{"formula": "AgZnCr4S8", "sg": "F-43m", "xc": "DFT (r2SCAN)", "magnetic moment on the silver atom [μB]": -0.10, "magnetic moment on the chromium atom [μB]": 2.73}
{"formula": "trigonal Co₂Ge₂ScY", "sg": "P-3m1", "xc": "DFT (r2SCAN)", "magnetic moment on the yttrium atom [μB]": -0.09, "magnetic moment on the scandium atom [μB]": -0.12, "magnetic moment on the cobalt atom [μB]": 1.26, "magnetic moment on the germanium atom [μB]": 0.04}
{"formula": "NiCr5S8", "sg": "P-1", "xc": "DFT (r2SCAN)", "magnetic moment on the nickel atom [μB]": -1.18}
{"formula": "rhombohedral Ca₂LaNi₈Pt", "sg": "R-3m", "xc": "DFT (r2SCAN)", "magnetic moment on the calcium atom [μB]": -0.04, "magnetic moment on the lanthanum atom [μB]": -0.07, "magnetic moment on the platinum atom [μB]": 0.04}
{"formula": "monoclinic BiCr₂Na₃S₆", "sg": "C2/m", "xc": "DFT (r2SCAN)", "magnetic moment on the chromium atom [μB]": 2.83}
{"formula": "cubic Al₂CrRh", "sg": "Fm-3m", "xc": "DFT (r2SCAN)", "magnetic moment on the chromium atom [μB]": 3.09, "magnetic moment on the rhodium atom [μB]": 0.03, "magnetic moment on the aluminum atom [μB]": -0.04}
{"formula": "Ba2AlZrS5", "sg": "Cmc21", "xc": "r2SCAN+rVV10", "magnetic moment on the zirconium atom [μB]": 0.17}
{"formula": "hexagonal N₃Sc₄Zn", "sg": "P6₃/mmc", "xc": "DFT (r2SCAN)", "magnetic moment on the zinc atom [μB]": 0.04}
{"formula": "Cs2LiCmCl6", "sg": "Fm-3m", "xc": "r2SCAN+rVV10", "Cm magnetic moment [μB]": 6.65}
{"formula": "tetragonal Ga₂Mn₃Zn", "sg": "P4/mmm", "xc": "DFT (r2SCAN)", "magnetic moment on the zinc atom [μB]": -0.11}
{"formula": "tetragonal Bi₂CSc₂Y₂", "sg": "I4/mmm", "xc": "DFT (r2SCAN)", "magnetic moment on the yttrium atom [μB]": 0.11, "magnetic moment on the scandium atom [μB]": 0.19, "magnetic moment on the carbon atom [μB]": -0.05, "magnetic moment on the bismuth atom [μB]": -0.03}
{"formula": "monoclinic CoCuLa₈Rh₂", "sg": "P2/m", "xc": "DFT (r2SCAN)", "magnetic moment on the cobalt atom [μB]": 0.04}
{"formula": "cubic Co₄PdSc", "sg": "F-43m", "xc": "DFT (r2SCAN)", "magnetic moment on the scandium atom [μB]": -0.36, "magnetic moment on the cobalt atom [μB]": 1.91, "magnetic moment on the palladium atom [μB]": 0.20}
{"formula": "VFeNiAl", "sg": "F-43m", "xc": "DFT (r2SCAN)", "magnetic moment on the vanadium atom [μB]": 0.29, "magnetic moment on the iron atom [μB]": 1.12, "magnetic moment on the nickel atom [μB]": 0.70}
{"formula": "triclinic C₂H₆MnO₆P₂", "sg": "P-1", "xc": "r2SCAN+rVV10", "magnetic moment on the manganese atom [μB]": 4.17}
{"formula": "rhombohedral Hf₃Se₈V", "sg": "R-3m", "xc": "r2SCAN+rVV10", "magnetic moment on the vanadium atom [μB]": 1.41}
{"formula": "cubic CdNi₄Y", "sg": "F-43m", "xc": "DFT (r2SCAN)", "magnetic moment on the yttrium atom [μB]": -0.05, "magnetic moment on the nickel atom [μB]": 0.21}
{"formula": "orthorhombic Ba₃PuTe₄", "sg": "Cmmm", "xc": "r2SCAN+rVV10", "magnetic moment on the plutonium atom [μB]": 5.46}
{"formula": "CoPd2Cu", "sg": "R3m", "xc": "DFT (r2SCAN)", "magnetic moment on the cobalt atom [μB]": 2.21}
{"formula": "rhombohedral Cr₂Se₃", "sg": "R-3c", "xc": "DFT (r2SCAN)", "magnetic moment on the chromium atom [μB]": 2.95, "magnetic moment on the selenium atom [μB]": -0.14, "expt.": "Cr2Se3 (R-3): ordered moment = 2.6 μB (for Cr, 6.5 K, quoted from the magnetic structure study of Adachi et al.)"}
{"formula": "TlCu6O8I", "sg": "Fm-3m", "xc": "DFT (r2SCAN)", "magnetic moment on the copper atom [μB]": 0.44, "magnetic moment on the iodine atom [μB]": 0.07, "magnetic moment on the oxygen atom [μB]": 0.15}
{"formula": "YZrRu6B4", "sg": "Pmmm", "xc": "DFT (r2SCAN)", "magnetic moment on the zirconium atom [μB]": 0.14}
{"formula": "hexagonal NpP₃Zn₃", "sg": "P6₃/mmc", "xc": "DFT (r2SCAN)", "magnetic moment on the neptunium atom [μB]": 3.61}
{"formula": "orthorhombic FeMoV₆", "sg": "Cmmm", "xc": "DFT (r2SCAN)", "magnetic moment on the molybdenum atom [μB]": -0.15, "magnetic moment on the iron atom [μB]": -1.62}